DFT results

BeSe (space group P4/nmm), +1% uniaxial strain along [100] by rVV10 -> average volume per atom 19 Å³/atom
SnZn2Ba2As (space group P-6m2, #187), at the lattice parameters of Ba2Au2SnAs by HSE -> near-Fermi-level density of states (DOS, window half-width ≈ 0.2 eV) 0.589 states/eV per atom
α-AuO2F6 by r²SCAN+D3(BJ)-ATM -> average volume per atom 13 Å³/atom [lab value: volume 13.06 Å³/atom (diffraction)]
Cu2HgSiSSe3 (space group Cm) by GGA-PBEsol -> lowest optical-branch frequency at the BZ center (negative for an imaginary mode) 34.24 1/cm
CuHg2GaS4 (space group I-42m) by BLYP -> average volume per atom 25 Å³/atom
SnRh3CaGe (space group P-6m2, #187) by GGA-PBEsol -> length of lattice vector a 5.699 Å, c-axis length 3.869 Å, ρ 8.241 g/cc, mean nearest-neighbour (NN) spacing 2.643 Å
ordered Mg0.5Zn0.5Te (space group R3m, #160) by GGA-PBEsol -> average volume per atom 31 Å³/atom
ordered AuAlSe1.5S0.5 (space group P1, #1) by SevenNet-0 (machine-learned potential) -> Hill-averaged shear modulus G_H 20.82 GPa, E_Hill 55.18 GPa, highest zone-center phonon frequency of the computed cell 344.7 1/cm, energy relative to the composition-weighted average of AuAlS2 and AuAlSe2 in their P2/c forms 4.993 meV per atom, isotropic Poisson ratio (VRH) 0.325, longitudinal acoustic velocity (polycrystalline average) 3.440 km s⁻¹
ordered TiSi0.5Ge0.5O4 (space group I-4m2, #119), at the lattice parameters of Hf2SiGeO8 by rVV10 -> calculated E_g (direct) 2.186 eV
BaCaCdO3 (space group Cmcm) by GGA-PBEsol (remark: doubtful) -> harmonic mean of the directional hole effective masses 2.196 mₑ
Co2PtNi (space group I4/mmm), -1% biaxial strain in the (100) plane by PET-OMat-S (machine-learned potential) -> energy relative to the unstrained structure 1.741 meV per atom, average in-plane normal stress (+ tensile, − compressive) -2.338 GPa
Zn2PtBaSi (space group I4mm, #107) by r²SCAN -> lowest optical-branch frequency at the BZ center (negative for an imaginary mode) 82.73 1/cm
SnCu2Te3 (space group Imm2, #44), at a pressure of 4.5 GPa by r²SCAN -> near-Fermi-level density of states (DOS, window half-width ≈ 0.2 eV) 0.068 states/eV per atom
PtPdSi (space group F-43m, #216) by revTPSS -> formation enthalpy -0.7 eV/atom
HgK2SiS4 (space group I-42m, #121) by r²SCAN -> average volume per atom 28 Å³/atom
KN3 (space group P4/mmm, #123) by MS0 -> harmonic mean of the directional hole effective masses 2.062 mₑ